Experimentally, Cs2CdCl4 (Ruddlesden-Popper n=1, I4/mmm) has an optical gap of 4.91 eV (nanostructure, 11 nm, diffuse reflectance UV-vis). Calculations on Ruddlesden–Popper cesium tetrachlorocadmate (space group I4/mmm, No. 139) with GGA-PBE yield a calculated band gap of 3.14 eV. With DFT-LDA, we obtain for the (010) surface of Pd2GeSi (space group Pmc21) (6.3 Å film) an electron work function of 4.54 eV. With PET-OMat-S (machine-learned potential), we obtain for the Sc4AlN5 (1 0 0) surface (space group C2/m, No. 12) (9.0 Å film) a surface energy of 3.04 J m-2. Calculations on the (001) surface of NbW (space group Cmme) (9.2 Å film) with GGA-PBE yield a DOS near E_F (about ±0.2 eV) of 0.725 states/eV per atom. With PBE+D3(BJ), we obtain for WMoSe3Te (space group Pmn21, No. 31) a volume of 20.9 Å³ per atom. Calculations on the alpha-tungsten monoboride (1 1 0) surface (6.6 Å film) with GGA-PBEsol yield a surface energy of 2.68 J m-2. Calculations on NaPt3B (space group P6/mmm, No. 191) with GGA-PBE yield a DOS near E_F (about ±0.4 eV) of 0.295 states/eV per atom. Calculations on the (11-20) surface of CuFe (space group R-3m) (8.7 Å film) with CHGNet 0.3.0 (machine-learned potential) yield a surface energy of 1.44 J m-2. Calculations on a (11-20) slab of Al2CTe (about 7 Å thick (on the ordered crystal's own axes), with Se for the outermost Te) with HSE06 hybrid DFT yield an E_vac − E_VBM of 5.42 eV. With GGA-PBEsol, we obtain for hexagonal gadolinium oxide (space group P-3m1, No. 164) a lattice constant a of 3.702 Å and a c lattice constant of 5.835 Å. With GGA-PBEsol, we obtain for the (110) surface of L10 NiCu (space group P4/mmm) (14.0 Å film) an electron work function of 4.98 eV. In the lab, GaAs (zinc-blende, F-43m) shows a surface energy of 0.86 J/m² ((110) face). With SevenNet-0 (machine-learned potential), we obtain for the (11-20) surface of wurtzite GaAs (space group P63mc) (12.0 Å film) a surface energy of 0.49 J m-2. Calculations on Si3Sn2C (space group P321, No. 150) with GGA-PBEsol yield a volume of 19.9 Å³ per atom. With GGA-PBEsol, we obtain for AlB3As4 (space group P-43m, No. 215) a calculated band gap of 0.78 eV. Calculations on gallium on the tin site (Ga_{Sn}) in SnSi2Ge3 (space group P3m1, No. 156) (1 in 4) with GGA-PBEsol yield a DOS near E_F (about ±0.4 eV) of 0.112 states/eV per atom. When RbLaS2 (R-3m) is measured, the optical gap is 3.84 eV (at room temperature, from photoluminescence excitation spectra, on an Eu-doped single crystal). With r2SCAN meta-GGA, we obtain for a neutral sulfur vacancy (V_{S}) in RbLaS2 (space group R-3m, No. 166) (28-atom cell) (remark: doubtful: the moment doesn't fit the electron count, so bands are partly filled on this k-mesh) a calculated maximum gap around the Fermi energy of 2.047 eV and a calculated energy gap between occupied and unoccupied states of 0.000 eV.